open-framework Si (Si24) (space group Cmcm), +2.25% shear strain between [010] and [001] / spline MEAM (force field) (remark: without LO-TO splitting) / highest phonon wavenumber at q = 0 (without LO–TO splitting): 614 cm-1; vs observed: unstrained Si (diamond, Fd-3m): highest zone-centre phonon 15.56 THz (Raman spectroscopy)
WO3 (space group Pbcn), +0.5% uniaxial strain along [100] / GGA-PBEsol / lowest optical-branch frequency at the BZ center (negative for an imaginary mode): 24.07 cm-1
rock-salt GaP (space group Fm-3m) / HISS / density of states N(E) averaged over approximately EF ± 0.2 eV: 0.435 states/eV per atom / Fermi-surface average of vF: 8.712 10⁵ m/s
BNiRh2Ti (space group #123) / r²SCAN+rVV10 / volume: 12.4 Å^3/atom
TiRuSi (space group I4mm) / optB88-vdW / volume: 14.2 Å^3/atom; vs observed: TiRuSi (Ima2): volume 14.16 Å³/atom (diffraction)
GeHgIn2Sr (space group #107) / optB88-vdW (remark: doubtful: it includes the strain energy of another functional's geometry) / E_form: -0.27 eV/atom
half-Heusler MgPtSb / DFT-LDA / density of states N(E) averaged over approximately EF ± 0.4 eV: 0.419 states/eV per atom
Al3NiRh2 (space group #164) / PBEsol+DMFT / largest screened d-shell local moment in the paramagnetic phase: 0.118 Bohr magnetons / max. instantaneous d moment: 1.104 Bohr magnetons / mass enhancement m*/m: 1.174
GaB4P4Sb (space group Imm2) / DFT-LDA / density of states N(E) averaged over approximately EF ± 0.2 eV: 0.037 states/eV per atom
Mg2NbO6Y (space group #146), in the unit cell of Mg2ScNbO6 / r2SCAN meta-GGA / lowest optical-branch frequency at the BZ center (negative for an imaginary mode): 180.8 cm-1 / mean clamped-ion dielectric constant: 4.051 / polarization-averaged long-wavelength refractive index: 2.013 / extraordinary minus ordinary refractive index: -0.049
vanadium(II) selenide (space group #194), +2% strain applied along the [0001] axis / HSE06 hybrid DFT (remark: not the ground state) / lowest optical-branch frequency at the BZ center (negative for an imaginary mode): 153.2 cm-1
La2Sc (space group #63) / r2SCAN meta-GGA / density of states N(E) averaged over approximately EF ± 0.4 eV: 1.629 states/eV per atom / isotropically averaged Drude plasma energy: 3.263 eV / orientationally averaged ρλ figure of merit: 13.25 10⁻¹⁶ Ω m²
HSe2Ta (space group #160), in the unit cell of TaS2H / DFT-LDA (remark: without LO-TO splitting) / highest phonon wavenumber at q = 0 (without LO–TO splitting): 1518 cm-1
AgSe2Y (space group #156) / CAM-B3LYP / theoretical band gap: 5.32 eV
Fe2GeSn (space group #225), in the unit cell of Fe2AlGe / r2SCAN meta-GGA (remark: without LO-TO splitting) / highest phonon wavenumber at q = 0 (without LO–TO splitting): 303 cm-1
AgCoB (space group P4/nmm) / GGA-PBEsol / E_form: 0.03 eV/atom